Crystal  Space group  System  Theory  Remark  Result  lab value
In₂Ba₂O₅  P2₁/c  -  DFT-HSE06  -  computed Eg 3.40 eV  In2Ba2O5 (Ima2): optical gap 2.94 eV (at an unstated temperature, by diffuse reflectance spectroscopy, on a polycrystal)
Ca3SiO  Pnma  -  DFT-HSE06  -  computed Eg 0.57 eV  band gap 0.87 eV (powder, diffuse reflectance)
KAg7Al8O16  P1  -  r2SCANh  -  E_form -2.21 eV per atom  -
Al2GeSe  I-42d  -  an optimally tuned hybrid with spin-orbit coupling  -  computed Eg 1.96 eV  -
Cs8Hg7NiH8F48  Cm  (111) surface, no spin  DFT-r2SCAN  -  surface energy γ 0.19 J/m²  -
Ti₃SbH  Pm-3m  -  DFT-r2SCAN  -  bulk modulus K 132 GPa  -
ordered Y₅Ge₁.₅Si₁.₅  P-62m  -  DFT-r2SCAN  -  equilibrium crystal shape (ECS) elongation 1; equilibrium morphology flatness 1.25; relative area of the most exposed facet family in the Wulff construction 32 %; weighted surface energy of the Wulff shape 1.303 J/m²; formation energy of a 5-nanometer particle -0.604 eV per atom; sphericity Ψ of the equilibrium particle shape 0.97  -
Nb₃C₂  C2/m  (010)-oriented surface  DFT-r2SCAN  -  WF 3.93 eV  -
Fe3Ir  Fm-3m  (211) surface  DFT-r2SCAN  -  surface energy γ 2.70 J/m²  -
RbLiSnF6  P-31c  -  DFT-HSE06  -  computed Eg^dir 8.08 eV; computed fundamental gap including spin–orbit effects 8.03 eV  -
NaGeTe₂  P-1  -  DFT-HSE06  -  computed Eg 1.22 eV  -
ZnRe2O8  P-3m1  scheme: MBD-FI, parts: layers  HSE06 without dispersion (on r2SCAN+rVV10's structures)  -  exfoliation energy (HSE06, no vdW correction) 2.2 meV Å⁻²  -
MgGeAs2  I-42d  -  r2SCAN+rVV10  -  equilibrium crystal shape (ECS) elongation 1; equilibrium morphology flatness 1.03; relative area of the most exposed facet family in the Wulff construction 45 %; weighted surface energy of the Wulff shape 0.82 J/m²; formation energy of a 5-nanometer particle -0.187 eV per atom; sphericity Ψ of the equilibrium particle shape 0.94  -
Cd₃Ba₄Li₂As₆  Cmcm  -  r2SCAN+rVV10  -  computed Eg 0.66 eV  -
RhNiSb₆  C2/m  (110)-oriented surface, NM calculation  DFT-PBEsol  -  surface energy γ 0.83 J/m²  -
ordered Hf₀.₇₅Zr₀.₂₅N  P6₃/mmc  Niᵢ  DFT-r2SCAN  -  change in total magnetic moment of the cell on adding one Ni atom 0.00 Bohr magnetons  -
Co₆GeB₂  Immm  -  DFT-r2SCAN  -  average formation energy E_f for a vacancy set 0.61 eV  -
BeZn8In7P8S8  R3m  -  B3LYP  -  density 4.12 g/cm3; energy relative to the most stable decomposition products 99 meV atom⁻¹  -
AlGeTe  R-3m  -  DFT-r2SCAN  -  r2SCAN high-frequency relative permittivity 8.60  -
2-MnP₄  -  -  r2SCAN+rVV10  -  E_form -0.38 eV per atom  -
two-layer pseudowollastonite (CaSiO3)  C2/c  -  DD-r2SCANH  -  DD-r²SCANH direct–fundamental gap difference Eg,dir − Eg 0.04 eV  -
MgEr₂Te₄  Fd-3m  (111)-oriented surface  r2SCAN+rVV10  -  surface energy γ 0.65 J/m²  -
Ta6O  C2/m  -  DFT-r2SCAN  with most of the surface rearranged  equilibrium crystal shape (ECS) elongation 1.03; equilibrium morphology flatness 1.037; relative area of the most exposed facet family in the Wulff construction 15 %; weighted surface energy of the Wulff shape 2.55 J/m²; formation energy of a 5-nanometer particle -0.295 eV per atom; sphericity Ψ of the equilibrium particle shape 0.95  -
HgCuSe₂  I-42d  (103)-oriented surface  r2SCAN+rVV10  -  surface energy γ 0.48 J/m²  -
NaHf2N3  Cmcm  (001) surface  DFT-r2SCAN  -  surface energy γ 1.02 J/m²  -
MgAg₂SiTe₄  I-4  -  r2SCAN+rVV10  -  volume per atom 30.7 Å³ per atom  -
Zr₈C₂N₃  C2/m  (110)-oriented surface  DFT-r2SCAN  -  WF 2.89 eV  -
ordered AgTe₀.₅S₀.₅  Cmc2₁  -  DFT-r2SCAN  -  E_form -0.04 eV per atom  -
Au₂SrO₄  I4₁/a  -  a fit to the RPA's screening (on r2SCAN's bands)  -  inverse screening length 1.38 Å⁻¹  -
Mn2Co3Al  Cmmm  -  DFT-r2SCAN  -  ΔE for the lowest-energy site swap of two unlike atoms 0.15 eV  -
Ti₇Zn₈PrF₄₈  R-3  -  DFT-r2SCAN  -  E_form -3.24 eV per atom  -
Ta2Te  P21/m  -  DFT-r2SCAN  -  weighted surface energy of the Wulff shape 0.597 J/m²; relative area of the most exposed facet family in the Wulff construction 34 %; equilibrium morphology flatness 1.21; equilibrium crystal shape (ECS) elongation 2.33; sphericity Ψ of the equilibrium particle shape 0.79; formation energy of a 5-nanometer particle 0.117 eV per atom  -